compound; symmetry; case; method; remark; result; experiment
chalcopyrite copper aluminium diselenide; -; +2% isotropic strain within the (100) plane; r2SCAN meta-GGA; -; "c-axis length 11.27 Å; ρ_calc 4.700 g cm⁻³; mean distance to the closest neighbouring atom 2.421 Å; shortest Cu–neighbor distance in the first coordination shell 2.434 Å; longest Cu–neighbour distance in the first coordination sphere 2.435 Å; out-of-plane strain normal to (100) -2.392 %"; unstrained CuAlSe2 (chalcopyrite, I-42d): a = 5.617, c = 10.92 Å (298 K), density = 4.7 g/cm³
CaGeF6; No. 148; -; r2SCAN meta-GGA; -; "c-axis length 14.17 Å; ρ_calc 3.284 g cm⁻³; mean distance to the closest neighbouring atom 1.857 Å; shortest Ca nearest-neighbor distance 2.259 Å"; a = 5.41, c = 13.983 Å (powder X-ray diffraction)
YCoGe; No. 129; -; r2SCAN meta-GGA; doubtful: two programs disagree under PBEsol; c-axis length 6.731 Å; -
CsRb2KS2; No. 115; [100] axis strained uniaxially by +2.4%; r2SCAN meta-GGA; -; "c-axis length 7.756 Å; ρ_calc 2.836 g cm⁻³; mean distance to the closest neighbouring atom 3.336 Å; shortest K–neighbor distance in the first coordination shell 3.284 Å; longest K–neighbour distance in the first coordination sphere 3.363 Å; average lateral strain -0.790 %"; -
t-hafnium dioxide; -; -2.4% isotropic strain within the (100) plane; r2SCAN meta-GGA; -; "c-axis length 5.078 Å; ρ_calc 10.81 g cm⁻³; mean distance to the closest neighbouring atom 2.058 Å; shortest O–neighbor distance in the first coordination shell 2.045 Å; longest O–neighbour distance in the first coordination sphere 2.086 Å; out-of-plane strain normal to (100) 1.974 %"; unstrained HfO2 (tetragonal, P42/nmc): density = 10 g/cm³
TaWGeSi3; P4mm; +0.8% biaxial strain in the (100) plane; r2SCAN meta-GGA; -; "c-axis length 8.130 Å; ρ_calc 9.967 g cm⁻³; mean distance to the closest neighbouring atom 2.650 Å; shortest Ta–neighbor distance in the first coordination shell 2.669 Å; longest Ta–neighbour distance in the first coordination sphere 2.759 Å; out-of-plane strain normal to (100) -0.611 %"; -
Li2AgAsS4; No. 121; +3% isotropic strain within the (100) plane; r2SCAN meta-GGA; -; "c-axis length 10.74 Å; ρ_calc 3.166 g cm⁻³; mean distance to the closest neighbouring atom 2.300 Å; shortest As–neighbor distance in the first coordination shell 2.189 Å; longest As–neighbour distance in the first coordination sphere 2.189 Å; out-of-plane strain normal to (100) -3.654 %"; -
NiAs-type scandium monotelluride; -; [11-20] axis strained uniaxially by +1.5%; r2SCAN meta-GGA; -; "c-axis length 6.867 Å; ρ_calc 5.549 g cm⁻³; mean distance to the closest neighbouring atom 2.950 Å; shortest Te–neighbor distance in the first coordination shell 2.950 Å; longest Te–neighbour distance in the first coordination sphere 2.959 Å"; "unstrained ScTe (NiAs type, P63/mmc): a = 4.12, c = 6.748 Å (298 K); unstrained ScTe (hexagonal, P63/mmc): density = 5.65 g/cm³ (298 K)"
strontium carbonate; No. 160; -2.25% isotropic strain within the (11-20) plane; HSE06 hybrid DFT; -; "c-axis length 8.424 Å; ρ_calc 3.857 g cm⁻³; mean distance to the closest neighbouring atom 1.527 Å; shortest Sr–neighbor distance in the first coordination shell 2.509 Å; longest Sr–neighbour distance in the first coordination sphere 2.754 Å; out-of-plane strain normal to (11-20) 1.274 %"; unstrained SrCO3 (strontianite, Pnma): density = 3.736 g/cm³ (298 K)
FrNa2AsS4; No. 121; +1.5% isotropic strain within the (100) plane; r2SCAN meta-GGA; -; "c-axis length 9.048 Å; ρ_calc 3.295 g cm⁻³; mean distance to the closest neighbouring atom 2.517 Å; shortest Na–neighbor distance in the first coordination shell 2.838 Å; longest Na–neighbour distance in the first coordination sphere 2.894 Å; out-of-plane strain normal to (100) -1.126 %"; -
MgNi2Ga; No. 123; -; r2SCAN meta-GGA; doubtful; c-axis length 3.226 Å; -
Na2LiTaS4; No. 111; [100] axis strained uniaxially by +1%; HSE06 hybrid DFT; -; "c-axis length 6.108 Å; ρ_calc 2.045 g cm⁻³; mean distance to the closest neighbouring atom 2.450 Å; shortest Li–neighbor distance in the first coordination shell 2.505 Å; longest Li–neighbour distance in the first coordination sphere 2.505 Å; average lateral strain -0.068 %"; -
Ca2Cu2AsSb; No. 187; -1.2% isotropic strain within the (10-10) plane; r2SCAN meta-GGA; -; "c-axis length 7.996 Å; ρ_calc 5.257 g cm⁻³; mean distance to the closest neighbouring atom 2.689 Å; shortest Sb–neighbor distance in the first coordination shell 2.476 Å; longest Sb–neighbour distance in the first coordination sphere 2.483 Å; out-of-plane strain normal to (10-10) 0.633 %"; -
Hf5Cd; No. 123; [100] axis strained uniaxially by +1%; r2SCAN meta-GGA; -; "c-axis length 13.12 Å; ρ_calc 12.59 g cm⁻³; mean distance to the closest neighbouring atom 3.120 Å; shortest Hf–neighbor distance in the first coordination shell 3.109 Å; longest Hf–neighbour distance in the first coordination sphere 3.192 Å; average lateral strain -0.313 %"; -
CaPd2SiAs; No. 42; -; r2SCAN meta-GGA; -; "c-axis length 10.19 Å; ρ_calc 6.585 g cm⁻³; mean distance to the closest neighbouring atom 2.540 Å; mean separation ⟨d⟩ between silicon and its 5 closest neighbors 2.406 Å"; -
Ti2AlC; R-3m; -1.5% biaxial strain in the (11-20) plane; r2SCAN meta-GGA; -; "c-axis length 20.35 Å; ρ_calc 4.115 g cm⁻³; mean distance to the closest neighbouring atom 2.270 Å; shortest C–neighbor distance in the first coordination shell 2.079 Å; longest C–neighbour distance in the first coordination sphere 2.103 Å; out-of-plane strain normal to (11-20) 0.606 %"; unstrained Ti2AlC (P63/mmc): density = 4.11 g/cm³ (theoretical density from lattice parameters)
MnGaGe; No. 129; [100] axis strained uniaxially by -1.6%; r2SCAN meta-GGA; -; "c-axis length 5.906 Å; ρ_calc 6.978 g cm⁻³; mean distance to the closest neighbouring atom 2.517 Å; shortest Ga–neighbor distance in the first coordination shell 2.484 Å; longest Ga–neighbour distance in the first coordination sphere 2.821 Å; average lateral strain 0.231 %"; unstrained MnGaGe (Cu2Sb type, P4/nmm): a = 3.963, c = 5.895 Å
CsKNaAs; P-3m1; -; HSE06 hybrid DFT; doubtful: two programs disagree under PBEsol; c-axis length 12.13 Å; -
MgZnSSe; R3m; -0.8% biaxial strain in the (10-10) plane; r2SCAN meta-GGA; -; "c-axis length 19.44 Å; ρ_calc 3.702 g cm⁻³; mean distance to the closest neighbouring atom 2.387 Å; shortest Zn–neighbor distance in the first coordination shell 2.330 Å; longest Zn–neighbour distance in the first coordination sphere 2.460 Å; out-of-plane strain normal to (10-10) 0.707 %"; -
CaCu2SiS4; No. 121; -; r2SCAN meta-GGA; doubtful; c-axis length 9.075 Å; -
InGaN2; P-4m2; +2% biaxial strain in the (100) plane; r2SCAN meta-GGA; -; "c-axis length 4.894 Å; ρ_calc 6.398 g cm⁻³; mean distance to the closest neighbouring atom 2.035 Å; shortest In–neighbor distance in the first coordination shell 2.160 Å; longest In–neighbour distance in the first coordination sphere 2.170 Å; out-of-plane strain normal to (100) -1.223 %"; -
La2Zn2PSbO2; No. 99; [100] axis strained uniaxially by +1.5%; r2SCAN meta-GGA; -; "c-axis length 9.237 Å; ρ_calc 6.185 g cm⁻³; mean distance to the closest neighbouring atom 2.467 Å; shortest La–neighbor distance in the first coordination shell 2.376 Å; longest La–neighbour distance in the first coordination sphere 2.409 Å; average lateral strain -0.381 %"; -
Ga5PAsSb3; No. 160; [11-20] axis strained uniaxially by +1.5%; r2SCAN meta-GGA; -; "c-axis length 51.10 Å; ρ_calc 5.223 g cm⁻³; mean distance to the closest neighbouring atom 2.506 Å; shortest Ga–neighbor distance in the first coordination shell 2.361 Å; longest Ga–neighbour distance in the first coordination sphere 2.662 Å; average lateral strain -0.377 %"; -
BaNiF6; R-3m; -1% uniaxial strain along [1-100]; r2SCAN meta-GGA; -; "c-axis length 6.977 Å; ρ_calc 4.802 g cm⁻³; mean distance to the closest neighbouring atom 1.898 Å; shortest F–neighbor distance in the first coordination shell 1.775 Å; longest F–neighbour distance in the first coordination sphere 1.776 Å; average lateral strain 0.262 %"; -